DFT results

DFT (r2SCAN) run on Al2Ge2O7 (space group C2/c) finished: electron effective mass = 0.40 electron masses
TPSSh run on 2H-SnS2 (space group No. 164), Si replacing Sn (Si_Sn), doped with 16.7% silicon finished: calculated widest gap near the Fermi level = 1.990 eV, calculated gap between filled and empty levels = 1.990 eV; vs experiment: undoped SnS2 (P-3m1): optical gap 2.29 eV (300 K, piezoreflectance)
HISS run on Hf2TaTe6 (space group No. 12) finished: calculated band gap = 0.00 eV
hybrid DFT (HSE06) run on Al2O3 (space group No. 194), (10-10) facet, 7.8-Å-thick slab finished: calculated smallest direct gap = 4.461 eV; vs experiment: bulk Al2O3 (R-3c): band gap 8.8 eV